Computed values

formula, symmetry, experimental value, method, result
MnP-type platinum monogermanide, No. 62, -, PBEsol with spin–orbit coupling, a-axis resistivity at 300 K 32 μΩ·cm; electrical resistivity along the b axis at 300 K 22 μΩ·cm; ρc(300 K) 27 μΩ·cm
Sn2Al2Sr2Ba, No. 71, -, r2SCAN meta-GGA, a-axis resistivity at 300 K 47 μΩ·cm; electrical resistivity along the b axis at 300 K 72 μΩ·cm; ρc(300 K) 610 μΩ·cm
Hf, P6/mmm, "Hf (hexagonal, P63/mmc): resistivity 32 μΩ cm (single crystal, in the basal plane, 273 K), resistivity 32.7 μΩ cm (single crystal, along c, 273 K)", PBEsol with spin–orbit coupling, a-axis resistivity at 300 K 34 μΩ·cm; ρc(300 K) 43 μΩ·cm
LaTe2 (lanthanum ditelluride), No. 28, -, PBEsol with spin–orbit coupling, a-axis resistivity at 300 K 30 μΩ·cm; ρc(300 K) 330 μΩ·cm
V2NbC2, No. 166, -, r2SCAN meta-GGA, a-axis resistivity at 300 K 18 μΩ·cm; ρc(300 K) 16 μΩ·cm
Fe6Ge2B, No. 189, -, DFT (PBEsol), a-axis resistivity at 300 K 27 μΩ·cm; ρc(300 K) 18 μΩ·cm
SrAuAl6, P4/mmm, -, PBEsol with spin–orbit coupling, a-axis resistivity at 300 K 14 μΩ·cm; ρc(300 K) 23 μΩ·cm
ZnHf5Sb3, No. 193, -, PBEsol with spin–orbit coupling, a-axis resistivity at 300 K 84 μΩ·cm; ρc(300 K) 47 μΩ·cm
YB2C2, No. 127, -, r2SCAN meta-GGA, a-axis resistivity at 300 K 17 μΩ·cm; ρc(300 K) 17 μΩ·cm
C49 zirconium disilicide, -, "resistivity 35 μΩ cm, resistivity 35 μΩ cm (295 K)", r2SCAN meta-GGA, a-axis resistivity at 300 K 15 μΩ·cm; electrical resistivity along the b axis at 300 K 35 μΩ·cm; ρc(300 K) 12 μΩ·cm
Sc8Te, No. 189, -, PBEsol with spin–orbit coupling, a-axis resistivity at 300 K 240 μΩ·cm; ρc(300 K) 45 μΩ·cm
Nb3SiC, No. 63, -, r2SCAN meta-GGA, a-axis resistivity at 300 K 62 μΩ·cm; electrical resistivity along the b axis at 300 K 52 μΩ·cm; ρc(300 K) 25 μΩ·cm
ScTeS, No. 63, -, PBEsol with spin–orbit coupling, a-axis resistivity at 300 K 75 μΩ·cm; electrical resistivity along the b axis at 300 K 180 μΩ·cm; ρc(300 K) 9.2 μΩ·cm
Ag2Ba, No. 191, -, r2SCAN meta-GGA, a-axis resistivity at 300 K 12 μΩ·cm; ρc(300 K) 22 μΩ·cm
Cu2Pt3Ba, No. 191, -, PBEsol with spin–orbit coupling, a-axis resistivity at 300 K 34 μΩ·cm; ρc(300 K) 28 μΩ·cm
CoErSi2, No. 63, -, r2SCAN meta-GGA, a-axis resistivity at 300 K 19 μΩ·cm; electrical resistivity along the b axis at 300 K 71 μΩ·cm; ρc(300 K) 15 μΩ·cm